Calculated properties

compound & space group & method & remark & result & lab value \\
\hline
langasite-type STGS & - & B3LYP & - & theoretical lowest direct bandgap 6.04 eV & - \\
Heusler FeCo₂Si & - & DFT-r2SCAN & - & cell volume per atom 11.0 Å³/atom & - \\
orthorhombic lanthanum scandate & Pnma, No. 62 & DFT (LDA) & - & a 5.710 Å; b 7.962 Å; c-axis lattice parameter 5.595 Å & a = 5.794, b = 8.095, c = 5.678 Å (295 K, on the paper's own axes) \\
lithium azide & C2/m, No. 12 & rVV10 & - & cell volume per atom 10.7 Å³/atom & - \\
sulvanite copper niobium sulfide & P4̄3m, No. 215 & SCAN & - & cell volume per atom 20.4 Å³/atom & volume = 20.80 Å³/atom (294 K, diffraction) \\
fluorite-type lutetium dihydride & Fm3̄m, No. 225 & optB86b-vdW & - & cell volume per atom 10.3 Å³/atom & volume = 10.62 Å³/atom (diffraction) \\
NaMgF3 & Pnma & r2SCAN+rVV10 & - & E_f -3.55 eV per atom & formation enthalpy = -1716 kJ/mol (298 K) \\
chalcopyrite copper gallium telluride & - & DFT-r2SCAN & - & cell volume per atom 27.3 Å³/atom & - \\
CrNaSi₂O₆ & C2/c, No. 15 & r2SCAN+U, Reuss's bound at 300 K & - & compression modulus 128 GPa & bulk modulus = 127.5 GPa (single crystal, single-crystal X-ray P-V data to 9.28 GPa) \\
Sn₂RbBr₅ & I4/mcm, No. 140 & AM05 & - & a 8.355 Å; c-axis lattice parameter 15.476 Å & a = 8.433, c = 14.735 Å (tetragonal, (NH4)Pb2Br5 type, 295 K, neutron powder diffraction) \\
TiMn2 & P63/mmc & rev-vdW-DF2 & - & cell volume per atom 12.4 Å³/atom & volume = 13.27 Å³/atom (diffraction) \\
L12 ScAl3 & Pm-3m & PBE+D3 & - & compression modulus 94 GPa & bulk modulus = 91.5 GPa (L12 ordered cubic, 298 K) \\
chromium germanium carbide MAX phase & - & SCAN & in its own antiferromagnetic order & total magnetic moment per atom 0.00 μ_B/atom & - \\
CdTl₄I₆ & P4/mnc, No. 128 & LAK & - & theoretical bandgap 2.70 eV & band gap = 2.8 eV (direct) \\
phenakite-type lithium molybdate & - & r2SCANh & - & theoretical bandgap 5.78 eV & - \\
CaB6 & Pm-3m & r2SCAN+rVV10 & - & cell volume per atom 10.1 Å³/atom & volume = 10.21 Å³/atom (diffraction) \\
beta-magnesium silicide & - & optB88-vdW & - & vL 7.62 km s⁻¹; transverse sound velocity 4.81 km s⁻¹; Debye temperature θD 568 K & Debye temperature = 570 K (from elastic constants, resonant ultrasound) \\
NiAs-type nickel(II) sulfide & - & DFT-PBEsol & - & cell volume per atom 12.7 Å³/atom & volume = 13.60 Å³/atom (diffraction) \\
CuBa₂TeO₆ & C2/m, No. 12 & rev-vdW-DF2 & in its own antiferromagnetic order & total magnetic moment per atom 0.00 μ_B/atom & - \\
diopside (CaMgSi2O6) & C2/c & PBE+D3, Reuss's bound, as under hydrostatic pressure & - & compression modulus 107 GPa & bulk modulus = 114 GPa (diopside, 300 K) \\
Ba2CoWO6 & Fm-3m & PBE0 & - & theoretical lowest direct bandgap 4.31 eV & - \\
sodium beta-alumina & P6₃/mmc, No. 194 & revPBE & - & a 5.683 Å; c-axis lattice parameter 22.931 Å & a = 5.594, c = 22.53 Å (β-alumina) \\
trirutile zinc tantalate & - & RPBE & - & electronic dielectric constant 5.50 & - \\
NaAsS2 & P21/c & revPBE+D3 & - & a 5.686 Å; b 10.899 Å; c-axis lattice parameter 5.490 Å; β angle 94.45 degrees & - \\
tetragonal bismuth oxyiodide & P4/nmm, No. 129 & PBE+D3 & the highest polar mode's & TO phonon frequency at Γ 428 cm-1 & - \\
scheelite-type lead tungstate & - & r2SCANh & - & elastic stiffness constant C33 101 GPa; elastic stiffness constant C44 25.9 GPa; elastic stiffness constant C66 41.5 GPa & - \\
RbSc(SeO3)2 & P63mc & r2SCAN+D3 & - & theoretical lowest direct bandgap 4.69 eV & optical gap = 4.9 eV (298 K, UV-vis diffuse reflectance) \\
delafossite LaCuO2 & R-3m & revPBE & without LO-TO splitting & highest phonon wavenumber at q = 0 (without LO–TO splitting) 605 cm-1 & highest zone-centre phonon = 652 cm⁻¹ (3-layer polytype, powder, Raman) \\
rutile zinc fluoride & - & MS2 & - & compression modulus 115 GPa & bulk modulus = 105 GPa \\
rutile tin dioxide & - & HSE06+D3 & - & a 4.722 Å; c-axis lattice parameter 3.179 Å & a = 4.738, c = 3.187 Å (tetragonal) \\
ZrCuCsS₃ & Cmcm, No. 63 & SCAN & - & E_f -1.51 eV per atom & - \\
A15 GaMo₃ & - & BLYP & - & E_f -0.07 eV per atom & formation enthalpy = -66.4 kJ/mol (powder, high-temperature direct synthesis calorimetry) \\